Computed values

monoclinic ZnSiO₃ pyroxene (110)
functional: r2SCAN+rVV10
surface energy: 1.13 J/m²

triclinic FeMg₁₄SrSi₈O₃₂ in P1̄
functional: r2SCAN+U
computed band gap: 3.51 eV

orthorhombic ordered Mg₀.₅Cd₀.₅Se₀.₅S₀.₅ in Pna2₁
functional: r²SCAN
bulk modulus: 55 GPa

orthorhombic Mg₃SeS₂ in Cmc2₁
functional: HSE06
computed band gap: 4.15 eV

tetragonal BiIn₂Ca (001) in P4/mmm
functional: r²SCAN
adsorption energy of whole H2O in r2SCAN: -0.76 eV

cubic HgAu₇ in Fm3̄m
functional: PBEsol
net magnetic moment: 0.00 μB per atom

monoclinic Nb₄KSb₅O₁₈ in Cm
functional: r2SCAN+rVV10
shear modulus: 51 GPa
Young's modulus: 124 GPa

trigonal Ac₂O₃ in P3̄m1
functional: r²SCAN
electronic permittivity by r2SCAN: 4.19

tetragonal Fe₂TmB₂ in I4/mmm
functional: r²SCAN
density: 8.97 g/cm³
energy above competing phases: 39 meV/atom
states at Fermi level: 0.30 per eV per atom

monoclinic Nb₈ScPr₇O₃₂ in C2
functional: HSE06
density: 5.96 g/cm³
energy above competing phases: 20 meV/atom

cubic Ir₃Th in Pm3̄m
functional: r²SCAN
volume: 17.6 Å³ per atom

zircon-type ScAsO4 in I41/amd
functional: HSE06 with spin-orbit coupling where it matters, over all directions
mean electron effective mass: 0.56 electron masses

orthorhombic BiSrLi in Pnma
functional: the study of doping limits (r2SCAN, against HSE06's band edges)
n-type doping limit below the conduction-band bottom: -0.254 eV
p-type doping limit above the valence-band top: -0.93 eV

orthorhombic MnCeBa₂O₅ in Imma, ion: O, by: vacancy, directions: 1
functional: r2SCAN+U (on a learned potential's structures, which DFT didn't relax again where its forces were small, with any size correction from that potential's own relaxations)
remark: here with no correction for the supercell's size
migration barrier for O by vacancies along the easiest path: 0.80 eV

cubic Pb₃₁CaSe₃₂ in Pm3̄m
functional: r2SCAN+rVV10
bulk modulus: 54 GPa

orthorhombic Ta₂MgO₆ (211) in Pbcn
functional: r²SCAN
surface energy: 1.22 J/m²

La5RhBi2 in Pnma
functional: r2SCAN+rVV10
bulk modulus: 50 GPa

ReSi in P4/nmm
functional: r²SCAN
shear modulus: 181 GPa
Young's modulus: 448 GPa

monoclinic GaZnAgTe₃ (010) in Cm
functional: r2SCAN+rVV10
surface energy: 0.38 J/m²

MgPt7 in Fm-3m, neutral Pt vacancy, Pt-rich
functional: r²SCAN
formation energy: 1.03 eV

orthorhombic Pt₂Tc in Immm
functional: r²SCAN
volume: 14.8 Å³ per atom

tetragonal In₅AgSe₈ in P4̄2m
functional: the study of doping limits (r2SCAN+rVV10, against HSE06's band edges)
n-type doping limit below the conduction-band bottom: -0.13 eV
p-type doping limit above the valence-band top: 0.48 eV

KScS2 in R-3m
functional: HSE06
computed band gap: 2.79 eV

Fe3CoGa in R-3m, (01-12) surface
functional: r²SCAN
surface energy: 2.38 J/m²

monoclinic Ti₃Ca₂O₈ in C2/m
functional: r²SCAN
depth of the self-trapped hole's level: 2.05 eV
hole self-trapping energy: 0.71 eV

tetragonal Zn₂SiTe₄ in I4̄
functional: r²SCAN
shear modulus: 23 GPa
Young's modulus: 56 GPa

trigonal ZrBaTeO₆ in P3̄1c
functional: HSE06
computed band gap: 4.64 eV

monoclinic KBiC₂O₆ (111̄) in C2/c
functional: r²SCAN
surface energy: 0.29 J/m²

monoclinic Mn₂MoP₁₂ in C2/c
functional: r2SCAN+rVV10
formation energy: -0.38 eV per atom

orthorhombic VScSi (001) in Pmmn
functional: r2SCAN+rVV10
work function: 2.89 eV

monoclinic SnNi₃Zn₂O₈ in C2/m
functional: r²SCAN
bulk modulus: 180 GPa

spinel Ga₂CdO₄ in Fd3̄m
functional: HSE06
computed least direct gap: 3.55 eV
experiment: band gap 3.5 eV (powder, diffuse reflectance)